formula & symmetry & system & method & remark & result & measured \\
\hline
Ti$_4$SnC$_3$ (titanium tin carbide) & P6$_3$/mmc, No. 194 & (10$\bar{1}$2) surface plane & r2SCAN & - & work function 3.54 eV & - \\
geikielite (magnesium titanium trioxide) & - & ion: Cu, by: interstitial, directions: 1 & a learned potential (on structures that it relaxed and DFT didn't) & - & MLFF-predicted migration energy E$_m$ of Cu_i along the easiest route 1.85 eV & - \\
Ag$_{12}$InAl$_{11}$Se$_{12}$S$_{12}$ & P1, No. 1 & - & r2SCANh & - & V/N 23.1 Å3/atom & - \\
Mn$_2$Al$_2$Ge (manganese aluminum germanide) & C2/m, No. 12 & (101) surface plane & r2SCAN & - & surface energy 1.29 J/m2 & - \\
intermetallic La$_3$Ir$_2$ & R$\bar{3}$, No. 148 & - & r2SCAN & - & V/N 26.6 Å3/atom & - \\
Ba$_{15}$SrZr$_{12}$Ti$_4$O$_{48}$ (11$\bar{1}$) & Cm, No. 8 & - & r2SCAN & may be polar & surface energy 1.16 J/m2 & - \\
BiZn$_8$In$_7$Al$_8$O$_{32}$ (021) & C2/m, No. 12 & - & r2SCAN & - & surface energy 1.10 J/m2 & - \\
V2Ru3Be & P4/mmm & (102) surface & r2SCAN & - & work function 4.66 eV & - \\
realgar (arsenic monosulfide) & - & (012) surface plane & r2SCAN+rVV10 & - & surface energy 0.18 J/m2 & - \\
NaOCN & R3m & - & HSE06 & - & calculated E$_g$^dir 6.17 eV & - \\
AgIrTe$_4$ (silver iridium telluride) & P2/m, No. 10 & - & r2SCAN & - & mass per unit volume 8.20 g/cm3; E$_{hull}$ (compound itself excluded from the hull) 35 meV atom⁻¹; E$_{coh}$ 3.37 eV atom⁻¹; density of states at the Fermi level 0.25 per eV per atom & - \\
Ca8Ta11PO38 & P2 & - & r2SCANh & - & V/N 13.3 Å3/atom & - \\
2H-gallium monophosphide & - & - & HSE06 & - & calculated E$_g$^dir 2.17 eV & GaP (wurtzite, P63mc): band gap = 2.13 eV (nanostructure, 4 K) \\
intermetallic Ir$_2$Pt & P$\bar{3}$m1, No. 164 & - & r2SCAN & - & V/N 14.6 Å3/atom & - \\
Sr$_{16}$HfGe$_{15}$O$_{48}$ & Fm$\bar{3}$m, No. 225 & - & r2SCANh & - & V/N 11.1 Å3/atom & - \\
intermetallic Nb$_4$Mo$_3$Ru (112) & Pmmm, No. 47 & - & r2SCAN & - & work function 4.47 eV & - \\
K$_2$CuNbSe$_4$ (potassium copper niobium selenide) & Fddd, No. 70 & - & r2SCAN & - & bulk modulus K 20 GPa & - \\
CuAl$_3$P$_2$Se$_2$ & P$\bar{4}$m2, No. 115 & aluminum-on-copper antisite & r2SCAN, against HSE06's band edges & - & position of the defect's donor level below E$_{CBM}$ 0.30 eV; deepest defect transition level, from the nearer of the VBM and CBM 0.30 eV & - \\
Ti$_2$MoB$_6$ (titanium molybdenum boride) & P6/mmm, No. 191 & - & r2SCAN & - & calculated band gap 0.00 eV & - \\
intermetallic LaPt$_4$Ga$_6$ & P$\bar{6}$m2, No. 187 & - & r2SCAN+rVV10 & - & bulk modulus K 149 GPa & - \\
1T-niobium(IV) telluride & - & - & r2SCAN+D4 & - & elastic shear modulus 23 GPa; Young's modulus of elasticity 54 GPa & - \\
SrV2O5 & Pmmn & - & r2SCAN+U & - & elastic shear modulus 46 GPa; Young's modulus of elasticity 113 GPa & - \\
RbAuSnSe$_3$ (rubidium gold tin selenide) & P4cc, No. 103 & - & r2SCAN+rVV10 & - & calculated band gap 1.78 eV & - \\
pyrochlore Bi2Sn2O7 & Fd-3m & - & G0W0@r2SCAN & - & calculated fundamental band gap from G₀W₀ 4.09 eV & Bi2Sn2O7 (phase not stated): optical gap = 2.79 eV (powder, direct-transition Tauc plot, UV-vis diffuse reflectance) \\
Ti$_3$Al$_2$O (titanium aluminum oxide) & P4$_1$32, No. 213 & (211) surface plane & r2SCAN & - & work function 3.66 eV & - \\
c-diindium trioxide & - & indium self-interstitial & r2SCAN, against HSE06's band edges & - & deepest defect transition level, from the nearer of the VBM and CBM 0.11 eV & - \\
Sr$_2$ZnS$_3$ (strontium zinc sulfide) & Pnma, No. 62 & - & r2SCAN & - & r2SCAN electronic dielectric constant 4.86 & - \\
Ba$_8$SrAu$_4$ZrO$_{16}$ & P1, No. 1 & - & HSE06 & - & calculated E$_g$^dir 3.00 eV & - \\
CuZnAuSnS$_4$ & I$\bar{4}$, No. 82 & - & HSE06 & - & calculated band gap 0.95 eV & - \\
PrNiSb (praseodymium nickel antimonide) & P6$_3$/mmc, No. 194 & (10$\bar{1}$1) surface plane, non-spin-polarized & r2SCAN & - & work function 3.31 eV & - \\
Ti2Nb5Mo4 & C2/m & - & r2SCAN & - & minimum anti-site pair energy -0.12 eV & - \\
TlAlSiO4 & P21/c & (010) surface & HSE06, as a correction to r2SCAN & - & electron affinity (EA) from the HSE06 hybrid functional 2.91 eV; ionization energy (HSE06) 7.73 eV & - \\